Compound & Space group & Functional & Remark & Result & experiment \\
\hline
TaO2F & P4/mmm & hybrid DFT (HSE06) & - & calculated minimum direct band gap 4.07 eV & TaO2F (perovskite-type with empty A site, Pm-3m): band gap = 4.1 eV (powder, diffuse reflectance) \\
La4PI5 & C2/m & r2SCAN+rVV10 & - & ρ 5.48 g/cm3; ΔE vs. competing phases -11 meV atom⁻¹; E$_{coh}$ 4.48 eV per atom; DOS(E$_F$) 0.26 per eV per atom & - \\
LiIO$_3$ & Pna2$_1$, No. 33 & DFT (PBE) & - & formation energy from the elements -0.93 eV per atom & LiIO3 (P63): formation enthalpy = -120.31 kcal/mol (298 K) \\
CeYSc$_2$O$_6$ & Pmn2$_1$, No. 31 & DFT (r2SCAN) & the magnetic order is undecided & largest local moment 0.91 μ_B; μ_0M_s 0.00 T; energy by which FM order is favored over the best competing order 0.0 meV per magnetic atom & - \\
CsCuNpTe3 & Cmcm & r2SCAN+rVV10 & - & volume per atom 34.5 A^3/atom & - \\
LuBeSi & P6$_3$/mmc, No. 194 & DFT (PBE) & - & total magnetic moment per atom 0.00 μB/atom & - \\
Ag$_3$CuF$_6$ & P2$_1$/c, No. 14 & r2SCAN+rVV10 & - & largest local moment 0.91 μ_B; μ_0M_s 0.18 T; absolute DOS spin polarization at E$_F$ 80 %; energy by which FM order is favored over the best competing order 8 meV per magnetic atom & - \\
Li2PdS2 & C2/m & hybrid DFT (HSE06) & - & calculated band gap E$_g$ 1.65 eV & - \\